Benchmark for Pt3Bi2Se2 (I213)

Lattice constant a. In the lab it is 8.493 Å (powder X-ray diffraction). Calculations give 8.667 Å with DFT (PBE) and 8.608 Å with r2SCAN meta-GGA.